Computed values

Q: What does r2SCAN give for SrRu2O6 (space group #162)?
A: The lattice parameter a is 5.257 Å, the cell parameter along the c axis is 5.115 Å, the D_calc is 5.233 g/cc and the mean nearest-neighbour (NN) spacing is 1.996 Å.
In the lab, it shows a = 5.204, c = 5.234 Å (295 K, X-ray powder diffraction).